According to DFT-r2SCAN, the yttrium rhodium phosphide YRh2P2 in P4/nmm, No. 129 has a cell volume per atom of 15.9 Å³/atom. According to DFT-r2SCAN, Sn3S2Te in P-3m1, No. 164 has a cell volume per atom of 26.9 Å³/atom. At the PET-MAD-S 1.6 (machine-learned potential) level, BaTeH6 in C2, No. 5 shows a cell volume per atom of 14.0 Å³/atom. According to DFT-PBEsol, Na2GeSSe2 in Cmc2_1, No. 36 has a cell volume per atom of 27.3 Å³/atom. According to DFT-PBEsol, Pb2Cd3S3Se2 in R3m has a cell volume per atom of 29.7 Å³/atom. According to DFT-r2SCAN, LaZrNO2 in Pmma has a cell volume per atom of 14.4 Å³/atom. According to DFT-HSE06, LaNiO2 in P4/mmm (at 15 GPa) has a cell volume per atom of 12.1 Å³/atom. At the DFT-PBEsol level, the sodium calcium lutetium hydride NaCaLuH6 in P-6, No. 174 (+0.8% (11-20) biaxial strain) shows a cell volume per atom of 10.6 Å³/atom. According to DFT-PBEsol, chalcopyrite CdGeP2 in I-42d, No. 122 has a cell volume per atom of 22.2 Å³/atom. Measurements on it find a volume of 22.15 Å³/atom (diffraction). At the DFT-r2SCAN level, the silver zinc fluoride Ag3Zn2F7 in I4/mmm, No. 139 (at a pressure of 8 GPa) shows a cell volume per atom of 12.3 Å³/atom. According to DFT-PBEsol, the magnesium gallium boride MgGaB4 in Immm, No. 71 has a cell volume per atom of 9.3 Å³/atom. According to SG4, the magnesium yttrium tin oxide MgY2SnO6 in P-6m2, No. 187 has a cell volume per atom of 13.3 Å³/atom.